Computed values

[HSE06] NbNaS₆ (space group Cc), neutral Na vacancy, 32-site supercell, all Δμ = 0 relative to the elemental phases: formation enthalpy = 2.93 eV
[r²SCAN] RbK2Bi (space group P-6m2), Sr substituting for K (next to 3 Bi and 6 K), 1 in 12 (remark: doubtful: the moment doesn't fit the electron count, so bands are partly filled on this k-mesh): total spin magnetic moment of the cell = 0.750 μ_B, max. atomic spin moment m_s = 0.094 μ_B
[r²SCAN] GaAuSc (space group P6₃/mmc), (11-20) surface, film 4.4 angstroms in thickness: mean nearest-neighbor separation = 2.746 Å, z_max − z_min of the slab's atomic positions = 2.651 Å, minimum atomic pair distance r_min = 2.708 Å
[PBEsol] CaGeO₃ wollastonite (space group P-1): E_f = -2.38 eV atom⁻¹ [observed: formation enthalpy -1280 kJ/mol (298 K, thermochemical tables)]
[r²SCAN] Nb2VW (space group Fm-3m), (110) surface, 9.0 Å film: mean nearest-neighbor separation = 2.676 Å, z_max − z_min of the slab's atomic positions = 6.690 Å, minimum atomic pair distance r_min = 2.645 Å
[r²SCAN] Zn₄Mg₅ (space group I4/mmm), substitutional Cd impurity at the Zn site, 1 out of 12: DOS near E_F (about ±0.4 eV) = 0.322 states/eV per atom
[PBEsol] Cu₂SrO₃ (space group Cmmm), substitutional Sc impurity at the Cu site, 1 out of 12: DOS near E_F (about ±0.4 eV) = 0.306 states/eV per atom
[PET-OMat-S (machine-learned potential)] Rb2PbSn2Se4 (space group C2/m): V/N = 34.3 Å³ per atom
[HSE06+D3(BJ)] α-As₂Te₃, substitutional vanadium impurity at the Te site (site 1 of 3), 8.33% V substitution (remark: doubtful: the moment doesn't fit the electron count, so bands are partly filled on this k-mesh): computed highest occupied to lowest unoccupied eigenvalue gap = 0.000 eV, total spin magnetic moment of the cell = 2.5 μ_B, max. atomic spin moment m_s = 2.415 μ_B
[EV93] Al₂ZrSc₉ (space group P4/mmm), substitutional Sn impurity at the Al site, 1 out of 4: DOS near E_F (about ±0.4 eV) = 1.350 states/eV per atom
[SCAN+rVV10] CmO2 (space group Fm-3m) (remark: doubtful): DOS near E_F (about ±0.4 eV) = 0.563 states/eV per atom, spin polarization around the Fermi energy = 100 %
[r²SCAN] Mo₃V (space group Fm-3m), substitutional Ti impurity at the vanadium site, 1 out of 8: lattice parameter a = 6.224 Å, average distance from the dopant site to its 8 nearest neighbors = 2.720 Å, relative change in mean atomic volume = 0.529 %